crystal	space group	method	cell volume per atom [Å³/atom]	lab value
CeS	Fm-3m	vdW-DF-cx	22.2	volume = 24.11 Å³/atom (diffraction)
6H-B NiBa₃Sb₂O₉	-	PBE+D3	14.1	volume = 14.15 Å³/atom (diffraction)
tetragonal zircon BiVO4	I41/amd	rVV10	14.8	volume = 14.63 Å³/atom (diffraction)
kesterite-type ZnCu₂GeSe₄	-	vdW-DF-cx	21.7	ZnCu2GeSe4 (I-42m): volume = 21.73 Å³/atom (diffraction)
Ruddlesden-Popper Sr2TiO4	I4/mmm	r2SCAN+D3	13.4	volume = 13.58 Å³/atom (diffraction)
Cs	Fm3̄m, #225	DFT-r2SCAN	124.1	Cs (Im-3m): volume = 110.45 Å³/atom (5 K, diffraction)
tetragonal Pb₂CsBr₅	-	MS2	35.0	-
Li₂MoO₆Te	P2₁/c, #14	rev-vdW-DF2	12.2	volume = 12.17 Å³/atom (293 K, diffraction)
CrNaSi₂O₆	C2/c, #15	DFT (LDA)	10.1	volume = 10.46 Å³/atom (diffraction)
V₄Ag₁₁KO₁₆	Pbca, #61	DFT-PBEsol	13.9	-
SbSeI	Pnma	DFT-HSE06	34.0	volume = 31.15 Å³/atom (diffraction)
C14 Os₂Y	P6₃/mmc, #194	r2SCAN+rVV10	17.7	-